When Pt2Ga2Al (space group P-3m1) (on the lattice of Ni2Ga2Al) is calculated with GGA-PBEsol, the resistivity at 300 K is 5.1 μΩ cm.

When L12 TaRh3 (space group No. 221) is calculated with r²SCAN, the resistivity at 300 K is 8.4 μΩ cm.

We ran GGA-PBEsol on Mg3PtAl3Ge2 (space group No. 189) and found that its resistivity at 300 K is 12.4 μΩ cm.

When TaZrN2 (space group No. 189) (fixed TaNbN2 cell) is calculated with r²SCAN, the resistivity at 300 K is 21.9 μΩ cm.

We ran GGA-PBEsol on RuAl5 (space group No. 189) and found that its resistivity at 300 K is 33.8 μΩ cm.

We ran GGA-PBEsol on Mo4AuC2As (space group No. 187) and found that its resistivity at 300 K is 78.5 μΩ cm.

When TiAuZn (space group No. 194) is calculated with GGA-PBEsol, the resistivity at 300 K is 31.2 μΩ cm.

We ran r²SCAN on Ti2Nb3 (space group No. 166) (fixed Ti2W3 cell) and found that its resistivity at 300 K is 48.8 μΩ cm.

When Ta4AlC2As (space group No. 187) is calculated with GGA-PBEsol, the resistivity at 300 K is 18.7 μΩ cm.

Experimentally, unstrained IrO2 (rutile, P42/mnm) has a resistivity of 49 μΩ cm (300 K). When rutile IrO2 (+2% uniaxial strain parallel to [110]) is calculated with r²SCAN, the resistivity at 300 K is 9.4 μΩ cm.

When BaPdSi2 (space group No. 166) is calculated with GGA-PBEsol, the resistivity at 300 K is 31.4 μΩ cm.

When PdRh2 (space group P-3m1) is calculated with r²SCAN, the resistivity at 300 K is 9.5 μΩ cm.

We ran GGA-PBEsol on CaAu2GaAl (space group No. 119) (fixed CaZn2GaAl cell) and found that its resistivity at 300 K is 16.2 μΩ cm.

We ran r²SCAN on ZrMoN2 (space group No. 38) (remark: doubtful) and found that its resistivity at 300 K is 44.6 μΩ cm.

When YAg2Al (space group No. 194) is calculated with r²SCAN, the resistivity at 300 K is 25.2 μΩ cm.

We ran r²SCAN on Zr2Pd2Ag2InAl (space group No. 115) and found that its resistivity at 300 K is 39.4 μΩ cm.

When La2CuZn (space group No. 25) is calculated with GGA-PBEsol, the resistivity at 300 K is 65.4 μΩ cm.

We ran GGA-PBEsol on MoPtNi2 (space group No. 119) and found that its resistivity at 300 K is 23.7 μΩ cm.

Measurements on unstrained TaGe0.5Si1.5 (alloy, P6222) find a resistivity of 73 μΩ cm (298 K). When Ta2GeSi3 (space group No. 129) (fixed W2GeSi3 cell) is calculated with GGA-PBEsol, the resistivity at 300 K is 8.5 μΩ cm.

When HfZrNi4Al2 (space group P-6m2) is calculated with r²SCAN, the resistivity at 300 K is 22.2 μΩ cm.

When TaB3 (space group C2/m) is calculated with GGA-PBEsol, the resistivity at 300 K is 16.8 μΩ cm.

We ran r²SCAN on Hf3ZrN4 (space group No. 47) and found that its resistivity at 300 K is 17.5 μΩ cm.

We ran GGA-PBEsol on PdZn5 (space group No. 189) and found that its resistivity at 300 K is 6.5 μΩ cm.

When LaAuSi (space group No. 51) is calculated with GGA-PBEsol, the resistivity at 300 K is 39.3 μΩ cm.

We ran GGA-PBEsol on HfIn6 (space group No. 225) and found that its resistivity at 300 K is 26.6 μΩ cm.

We ran GGA-PBEsol on ZrTiNSe (space group No. 187) and found that its resistivity at 300 K is 23.9 μΩ cm.

When CaLa2Se3 (space group P-3m1) (on the lattice of BaLa2Se3) is calculated with r²SCAN, the resistivity at 300 K is 83.6 μΩ cm.

When MgZr (space group No. 164) is calculated with GGA-PBEsol, the resistivity at 300 K is 56.9 μΩ cm.

In experiments on unstrained PtGa2 (Fm-3m), the resistivity is 19.05 μΩ cm (single crystal, 293 K, four-probe). We ran GGA-PBEsol on fluorite-type PtGa2 (space group No. 225) (-1% uniaxial strain parallel to [001]) and found that its resistivity at 300 K is 11.3 μΩ cm.

We ran r²SCAN on MoCuNi2 (space group No. 139) and found that its resistivity at 300 K is 50.9 μΩ cm.

When CoAl7 (space group No. 10) is calculated with r²SCAN, the resistivity at 300 K is 12.5 μΩ cm.

We ran r²SCAN on V3Mo (space group No. 225) and found that its resistivity at 300 K is 17.6 μΩ cm.